Computed values

At the r2SCAN level, Sc4Te5 (C2/m) shows a calculated band gap of 0.00 eV.

At the r2SCAN level, Fe7Ti (Im-3m) shows a calculated band gap of 0.00 eV.

At the HSE06 level, Cs2Cu2TiTe4 (C222) shows a calculated band gap of 1.56 eV.

According to HSE06, ZnMnTe2 (R3m) has a calculated band gap of 2.32 eV. When ZnMnTe2 (alloy, F-43m) is measured, the optical gap is 2.0 eV (UV-vis-NIR absorption edge).

According to DD-r2SCANH with spin-orbit coupling, K5La4Si4O16F (I-4) has a calculated band gap of 8.68 eV.

At the r2SCAN level, Sn3Ba (P63/mmc) shows a calculated band gap of 0.00 eV. In the lab, it shows a band gap of 0 eV (metallic, no gap).

According to HSE06, Ga2ZnSiSb4 (I-42m) has a calculated band gap of 1.01 eV.

At the HSE06 level, AgMgInSe3 (I-42d) shows a calculated band gap of 1.73 eV.

At the r2SCAN level, La4Sb3S (P2/c) shows a calculated band gap of 0.00 eV.

According to r2SCAN, Hf2Rh6H (Fm-3m) has a calculated band gap of 0.00 eV.

According to r2SCAN+rVV10, TlAuO2 (R-3m) has a calculated band gap of 0.00 eV.

According to r2SCAN, Li4La3Au4 (Immm) has a calculated band gap of 0.00 eV.

At the HSE06 level, NiZnGe2O6 (R3) shows a calculated band gap of 4.53 eV.

According to r2SCAN, Zr5Sc2O13 (P-1) has a calculated band gap of 4.36 eV.

According to HSE06, NaAsS2 (R-3) has a calculated band gap of 3.13 eV. In the lab, NaAsS2 (P21/c) shows a band gap of 2.23 eV.

According to DD-RSH-CAM with spin-orbit coupling, CdMg3Te4 (P-43m) has a calculated band gap of 3.09 eV. Experiment gives CdMg3Te4 (alloy, F-43m) a band gap of 2.8 eV (film).

According to PBE0, ZrY2O5 (Pnma) has a calculated band gap of 5.46 eV.

According to HSE06, Bi4Sb2S9 (C2/c) has a calculated band gap of 1.92 eV.

According to HSE06, Lu3AlO6 (Cmc21) has a calculated band gap of 5.79 eV.

At the DD-RSH-CAM with spin-orbit coupling level, ThSrP2 (P63/mmc) shows a calculated band gap of 0.76 eV.

At the r2SCAN+rVV10 level, lead formate (P212121) shows a calculated band gap of 4.13 eV.

At the HSE06 level, BiGa(BO3)2 (C2) shows a calculated band gap of 5.56 eV.

At the HSE06 level, WN2 (P6422) shows a calculated band gap of 1.62 eV.

According to HSE06, Y3O4Br (Cmcm) has a calculated band gap of 5.82 eV.

At the HSE06 level, Al24Ca15SrO52 (R3m) shows a calculated band gap of 5.37 eV.

At the r2SCAN+rVV10 level, AgHg2InTe4 (I-42m) shows a calculated band gap of 0.05 eV.

At the HSE06 level, Cs2SiAs2 (Ibam) shows a calculated band gap of 1.78 eV.

According to G0W0 with spin-orbit coupling, GeSb4Se7 (P-3m1) has a calculated band gap of 0.34 eV.

At the evGW0 level, Ag2TiO3 (C2/c) shows a calculated band gap of 2.90 eV.

According to HSE06, In2ZnCu2S5 (C2221) has a calculated band gap of 1.53 eV.

At the r2SCANh level, Hf7TiC16N32 (C2) shows a calculated band gap of 2.87 eV.

At the HSE06 level, V4CaO9 (P4/n) shows a calculated band gap of 3.98 eV.